DFT results

tetragonal CHf4N (#119)
functional: PBEsol
enthalpy of formation: -1.0 eV per atom

alpha-molybdenum disilicide (#139)
functional: PBE
enthalpy of formation: -0.5 eV per atom
lab value: formation enthalpy -131.8 kJ/mol (tetragonal, 298 K)

M'-yttrium tantalate (#13)
functional: SCAN
remark: doubtful: it includes the strain energy of another functional's geometry
enthalpy of formation: -3.6 eV per atom
lab value: formation enthalpy -2067 kJ/mol, or -3.571 eV/atom (M' monoclinic, powder, 298 K, oxide melt solution calorimetry with literature oxide enthalpies)

trigonal ordered HgS0.5Se0.5 (#156)
functional: PET-OMAD-S (machine-learned potential)
enthalpy of formation: -0.2 eV per atom

monoclinic Mg3SSe5Zn3 (#8), 2 + 2 superlattice
functional: LDA
remark: doubtful: it includes the strain energy of another functional's geometry
enthalpy of formation: -0.9 eV per atom

triclinic Ge2O8SiSn (#1), 2 + 2 superlattice
functional: MACE-MPA-0+D3(BJ) (machine-learned potential)
enthalpy of formation: -2.0 eV per atom

BaAs2 (P6/mmm)
functional: SevenNet-l3i5 (machine-learned potential)
enthalpy of formation: -0.7 eV per atom

tetragonal Cs2F6HgPb (#123), 1 + 1 superlattice
functional: PBE
enthalpy of formation: -2.3 eV per atom